Formula & Symmetry & System & Method & Absorption coefficient α at λ = 248 nm from the HSE06 band structure [per μm] & Electronic dielectric constant ε$_∞$ (HSE06, IPA) & measured \\
\hline
RbPd2Te3 & R-3m & wavelength: 248 & HSE06 with independent particles & 44.69 & 12.88 & - \\
ZnAlSbTe & P3m1 & wavelength: 248 & HSE06 with independent particles & 125.75 & 8.09 & - \\
TlBiS$_2$ & R$\bar{3}$m & wavelength: 248 & HSE06 with independent particles & 149.27 & 11.37 & - \\
NaLa2BiSeS & P-3m1 & wavelength: 248 & HSE06 with independent particles & 74.37 & 8.89 & - \\
PtGaIrSiS$_2$ & P2$_1$ & wavelength: 248 & HSE06 with independent particles & 108.48 & 12.11 & - \\
SnSe & P6$_3$mc & wavelength: 248 & HSE06 with independent particles & 73.04 & 5.96 & SnSe (Pnma): electronic permittivity = 18 (single crystal, along b, 295 K, far-infrared reflectance) \\
hexagonal ZnSe & - & wavelength: 248 & HSE06 with independent particles & 42.32 & 5.71 & ZnSe (F-43m): electronic permittivity = 5.7 \\